DFT results

We ran r2SCANh on Ca4HfSi4O14·5H2O [No. 1] and found that its computed band gap is 5.93 eV.
We ran r²SCAN on NaCaAs [No. 129] and found that its computed band gap is 1.50 eV.
We ran HSE on SbAsS3 [No. 62] and found that its computed band gap is 1.90 eV. In the lab, SbAsS3 (amorphous) shows an optical gap of 1.87 eV (film, 298 K, indirect allowed Tauc fit, after 532 nm laser illumination, optical transmission).
We ran DD-RSH-CAM with spin-orbit coupling on MgZnS2 [Pna21] and found that its computed band gap is 4.88 eV.
When AlSi2C2N [P63mc] is calculated with r²SCAN, the computed band gap is 3.32 eV.
When Sc3AlN4 [R-3m] is calculated with HSE, the computed band gap is 1.26 eV.
When LiGaAl3As3Se2 [No. 44] is calculated with HSE, the computed band gap is 2.32 eV.
We ran r²SCAN on Ga [P42212] (no spin) and found that its computed band gap is 0.00 eV. When Ga (Cmce) is measured, the band gap is 0 eV (a metal, no gap).
When fluorite CdF2 [No. 225] is calculated with HSE, the computed band gap is 5.21 eV. Experimentally, it has a band gap of 7.8 eV (an indirect gap, at an unstated temperature).
We ran r2SCAN+rVV10 on Mo3CoP4 [No. 31] and found that its computed band gap is 0.00 eV.
We ran QSGW on NiWS4 [No. 72] and found that its computed band gap is 2.80 eV.
We ran r2SCAN+rVV10 on LaRuF7 [No. 14] (NM calculation) and found that its computed band gap is 0.00 eV.